Computed values

MS2 run on (110)-oriented zinc-blende GaP surface (space group F-43m), film thickness 11.5 Å finished: ionization potential = 5.58 eV [measured: ionisation energy = 6.01 eV ((110) face)]
GGA-PBEsol run on rhombohedral ordered AlP0.75As0.25 (space group R3m), indium dopant on an aluminum site (site 3 of 4), sublattice concentration 1/16 (remark: doubtful: it includes the strain energy of another functional's geometry) finished: substitution energy = 0.77 eV
PBE0 run on (11-20)-oriented rhombohedral C1 Sc2 Se1 surface (space group R3m), film thickness 7.6 Å finished: computed band gap = 2.39 eV
HSEsol run on (11-20)-oriented trigonal As1 B2 Sb1 surface (space group P3m1), film thickness 3.6 Å finished: ionization potential = 5.77 eV
GGA-PBEsol run on (11-20)-oriented CuPt-ordered In0.5Ga0.5P surface (space group R3m), film thickness 4.1 Å finished: electron affinity = 3.59 eV
GGA-PBEsol run on trigonal ordered Mg0.5Zn0.5O (space group P3m1), gallium dopant on a zinc site (site 1 of 2), sublattice concentration 1/8 finished: substitution energy = -0.02 eV
rSCAN run on (11-20)-oriented trigonal As1 Ga3 P2 surface (space group P3m1), film thickness 7.9 Å (remark: doubtful: it includes the strain energy of another functional's geometry) finished: surface energy = 0.80 J/m²
GGA-PBE run on tetragonal Re3Ir intermetallic (space group I4/mmm), (100) face, film thickness 5.8 Å finished: work function = 5.11 eV
GGA-PBE run on monoclinic vanadium cobalt nickel silicide (VCo2NiSi2) (space group P21/m) finished: density of states within about 0.4 eV of the Fermi level = 0.861 states/eV per atom
GGA-PBEsol run on monoclinic magnesium manganese oxide (Mg3MnO4) (space group C2/m), nickel dopant on a manganese site, sublattice concentration 1/6 finished: computed widest gap near the Fermi level = 1.110 eV, computed gap between filled and empty levels = 0.196 eV
PET-OMAD-S (machine-learned potential) run on Li4BaN2 (space group I41/amd) finished: bulk modulus = 51 GPa
GW (G0W0 from PBE) run on zinc-blende BP finished: computed band gap = 1.94 eV [measured: band gap = 2.0 eV (300 K)]
r²SCAN run on AlBAs2 (space group I212121), neutral B-on-As antisite (site 1 of 3), 32-atom cell, from the pure elements finished: formation energy = 2.58 eV
GGA-PBE run on LaYO3 (space group P3m1), neutral O vacancy (site 3 of 9), 45-atom cell finished: computed widest gap near the Fermi level = 2.809 eV, computed gap between filled and empty levels = 0.554 eV
GGA-PBE run on Pb3Ge2Si (space group P3m1), (11-20) surface, 9.0 Å film finished: work function = 4.23 eV
r²SCAN run on orthorhombic MgAl2 intermetallic (space group Cmmm), neutral boron at an interstitial site, 36-atom simulation cell, Mg-rich chemical potentials finished: formation energy = 0.91 eV
GGA-PBE run on orthorhombic Al4 As1 P2 Sb1 (space group Pmm2) finished: density = 3.223 g/cm³, mean distance to the nearest neighbour = 2.453 Å, lattice constant a = 4.057 Å, lattice constant b = 8.123 Å, lattice constant c = 5.732 Å, mean distance from As to its 4 nearest neighbours = 2.471 Å
HSE06@PBE run on α-Ga2O3 (space group R-3c), (0001) surface, 9.1 Å film finished: computed smallest direct gap = 4.348 eV [measured: bulk Ga2O3 (corundum, R-3c): smallest direct gap = 5.32 eV]
LDA run on (001)-oriented B31 NiSi surface, film thickness 14.1 Å finished: work function = 4.72 eV [measured: NiSi (Pnma): work function = 4.82 eV]
MACE-MPA-0 (machine-learned potential) run on In2Al2P3As (space group Amm2) finished: highest zone-centre vibration of the computed cell = 392.4 cm⁻¹
GGA-PBE run on (110)-oriented face-centered cubic Pd surface, film thickness 9.8 Å finished: work function = 4.90 eV [measured: work function = 5.07 eV ((110) face, from a review of measurements)]
GGA-PBE run on monoclinic In2 O3 S3 V2 (space group C2) finished: formation energy = -1.21 eV per atom
GGA-PBEsol run on (001)-oriented monoclinic Al2 Ga2 Ge1 O8 surface (space group C2/m), film thickness 15.2 Å finished: surface energy = 1.53 J/m²
r²SCAN run on β-Si3N4 (space group P63/m), (0001) surface, 4.4 Å film finished: mean distance to the nearest neighbour = 1.661 Å, distance between the film's outermost nuclei = 3.580 Å, shortest distance between two atoms = 1.603 Å